First-principles data

MS-PBEl run on Mg4Ag3In (space group P4/mmm), neutral In vacancy, 64-atom cell finished: electronic density of states near the Fermi level (within about 0.4 eV) = 0.269 states/eV per atom
LDA run on CaCu8As4 (space group No. 87) finished: theoretical E_gap = 0.00 eV
AM05 run on TiVO4 (space group No. 12), (0 0 1) face, film thickness 12.3 Å (remark: doubtful: it includes the strain energy of another functional's geometry) finished: surface energy per unit area = 0.74 J m⁻²
r²SCAN run on In5Al2As4Sb3 (space group No. 8), neutral Al-site vacancy (V(Al)) (next to 3 As and 1 Sb), 28-atom supercell, referenced to the pure elements finished: ΔEf = 3.33 eV
PET-MAD-S 1.6+D3(BJ) (machine-learned potential) run on NaCN4H3O (space group Pmma) finished: atomic volume = 10.1 Å³ per atom; vs lab value: volume = 10.64 Å³/atom (diffraction)
HSE06 run on EuCdSn (space group P63mc), (10-10) surface, 12.7 Å film finished: electron work function = 4.46 eV
r2SCAN+D3(BJ) run on Cu5Zn4In (space group P4/mmm) finished: electronic density of states near the Fermi level (within about 0.4 eV) = 0.207 states/eV per atom
r²SCAN run on Nb8Ge (space group No. 69) finished: electronic density of states near the Fermi level (within about 0.4 eV) = 0.945 states/eV per atom
r2SCAN+rVV10 run on PdSn (space group No. 194), (10-10) face, film thickness 10.6 Å finished: electron work function = 4.49 eV
GGA-PBEsol run on CoCu6Al (space group No. 123) finished: electronic density of states near the Fermi level (within about 0.4 eV) = 0.515 states/eV per atom, maximum atom-resolved spin moment = 1.196 Bohr magnetons
HSE06 run on KZrSe2F (space group No. 11), (0 1 0) face, film thickness 5.7 Å finished: surface energy per unit area = 0.54 J m⁻²
GGA-PBEsol run on ScNi6Si6 (space group P6/mmm) finished: electronic density of states near the Fermi level (within about 0.4 eV) = 0.501 states/eV per atom, Voigt–Reuss–Hill shear modulus = 95.38 GPa, Young's modulus E in the Hill approximation = 244.9 GPa, single-crystal elastic constant C11 = 281.9 GPa, single-crystal elastic constant C12 = 129.4 GPa, single-crystal elastic constant C13 = 112.9 GPa
PET-MAD-S 1.6 (machine-learned potential) run on SrAl2As2 (space group No. 166), neutral Sr-site vacancy (V(Sr)), 35-atom supercell, referenced to the pure elements finished: ΔEf = 2.95 eV
PET-OMat-S (machine-learned potential) run on LuScO2 (space group R-3m), (11-20) surface, 8.6 Å film finished: surface energy per unit area = 0.99 J m⁻²
GGA-PBEsol run on Sc3InS (space group No. 221), neutral In on the S site (In(S)), 40-atom supercell, referenced to the pure elements (remark: doubtful) finished: ΔEf = 7.07 eV
LDA run on NbWS3Te (space group No. 25), Sb substitutional on W (Sb(W)) (10-fold site), on 1 of 4 sublattice sites finished: electronic density of states near the Fermi level (within about 0.4 eV) = 0.405 states/eV per atom
HSE12s run on MgLa2 (space group Cmcm), (100) surface, 5.7 Å film finished: electronic density of states near the Fermi level (within about 0.2 eV) = 1.227 states/eV per atom
PET-MAD-S 1.6 (machine-learned potential) run on Cd2Pb4Sn6Te10SeS (space group No. 1) finished: atomic volume = 32.4 Å³ per atom
r2SCAN+D3(BJ) run on AsSe2 (space group No. 12) finished: unit-cell parameter a = 15.00 Å, lattice parameter b = 3.847 Å, c-axis length = 5.703 Å
r2SCAN+SOC run on Ir3Cu2 (space group No. 166), (10-11) face, film thickness 4.6 Å finished: theoretical E_gap = 0.00 eV
HISS run on CdHgZnS3 (space group No. 25), neutral Zn on the S site (Zn(S)) (next to 1 Cd, 2 Hg and 1 Zn), supercell size: 24 atoms (remark: doubtful: the k-points may have missed a band edge, or a crossing of bands) finished: theoretical energy gap between occupied and unoccupied states = 0.721 eV
GGA-PBEsol run on MgAl2Se4 (space group I-4), neutral Al interstitial, 35-atom cell finished: total spin magnetic moment of the cell = 0.931 Bohr magnetons, maximum atom-resolved spin moment = 0.175 Bohr magnetons
PET-OMAD-S (machine-learned potential) run on Mg2HfGa5 (space group No. 12), Sn substitutional on Ga (Sn(Ga)) (next to 8 Ga and 4 Hf), on 1 of 20 sublattice sites finished: energy of substitution = 0.52 eV
SevenNet-0 (machine-learned potential) run on Ba4Ga3Ge (space group No. 25), neutral Ga-site vacancy (V(Ga)) (site 2 of 3), 32-atom supercell, referenced to the pure elements finished: ΔEf = 0.82 eV
GGA-PBEsol run on ThCuPO (space group P4/nmm), (101) surface, 10.5 Å film finished: electronic density of states near the Fermi level (within about 0.2 eV) = 0.105 states/eV per atom
LDA run on Ti3Si (space group No. 63), As substitutional on Si (As(Si)), on 1 of 8 sublattice sites finished: electronic density of states near the Fermi level (within about 0.4 eV) = 1.119 states/eV per atom
PBEsol+DMFT run on Mg3Ir2RhGa3 (space group No. 189), (10-10) face, film thickness 6.3 Å finished: long-time d-shell moment in the paramagnet (maximum over sites) = 0.048 Bohr magnetons, largest instantaneous d-electron local moment = 1.097 Bohr magnetons, m*/m_band = 1.013
HSE06 run on Hf2V3Rh (space group No. 166), neutral vanadium on the Hf site, supercell size: 24 atoms finished: electronic density of states near the Fermi level (within about 0.4 eV) = 0.518 states/eV per atom
HSE06 run on Zr2Ti2GeSi (space group P4mm), Ga substituting for Si, 1 in 4 finished: electronic density of states near the Fermi level (within about 0.4 eV) = 0.650 states/eV per atom
GGA-PBEsol run on SnGeSi4 (space group No. 119) finished: theoretical E_gap = 0.18 eV
r²SCAN run on SrPdRhGe2 (space group No. 129), neutral Ge on the Pd site (Ge(Pd)), supercell size: 30 atoms finished: average outward movement of the atoms coordinating the defect site = 0.083 Å, maximum host-atom displacement = 0.111 Å
GGA-PBEsol run on Zn2TeS (space group No. 115) finished: theoretical E_gap = 0.89 eV; vs lab value: ZnS0.5Te0.5 (alloy): band gap = 2.36 eV